DFT results

cubic CrH3 [Pm-3m, no. 221]; PBEsol+DMFT; largest paramagnetic-state d-shell local moment at long times: 1.906 μB; largest instantaneous d-shell magnetic moment: 2.596 μB
C40 Si2V [P6_222, no. 180], ε_[0001] = +2%, uniaxial; DFT (PBEsol); volume per atom: 12.6 Å³ per atom; vs experiment: unstrained Si2V (P6422): volume = 12.82 Å³/atom (diffraction)
tetragonal Ga3La2Ni4Zn [P-4m2, no. 115]; r2SCAN meta-GGA; volume per atom: 17.3 Å³ per atom
LaBiO2Te [P21/m]; DFT (PBEsol); a-axis length: 7.136 Å; lattice constant b: 4.138 Å; c lattice constant: 8.025 Å; density ρ: 7.453 g/cm^3; mean nearest-neighbor separation: 2.501 Å; β angle of the conventional unit cell: 107.4 degrees
tetragonal CoCu2Mo [P4/mmm, no. 123], at the lattice parameters of MoCoNi2; DFT (PBEsol); mean nearest-neighbor separation: 2.482 Å; ⟨dNN⟩ (Cu site, 12-fold coordination): 2.529 Å
Li2Ba2PBi [P-6m2]; DFT (PBEsol); CBM effective mass: 0.35 m0
tetragonal La3Mg4Tb [P4/mmm, no. 123]; SevenNet-l3i5 (machine-learned potential); polycrystalline shear modulus in the Voigt-Reuss-Hill approximation: 10.06 GPa; modulus of elasticity (Hill average): 27.68 GPa; C11: 40.80 GPa; C12: 35.31 GPa; C13: 35.02 GPa; C33: 42.54 GPa
Ir3Ru4 [Imm2]; DFT (PBEsol); volume per atom: 13.6 Å³ per atom
tetragonal AmNTe [P4/nmm, no. 129]; r2SCAN+D3(BJ); volume per atom: 19.7 Å³ per atom
rhombohedral Cu6Ni [R-3, no. 148]; HISS; computed E_gap: 0.00 eV
hexagonal FeIr3 [P6_3/mmc, no. 194], at the lattice parameters of WIr3; HISS; total magnetic moment per atom: 1.03 μB/atom
trigonal BeSe2TeZn2 [P3m1, no. 156]; DD-r2SCANH; computed E_gap: 1.96 eV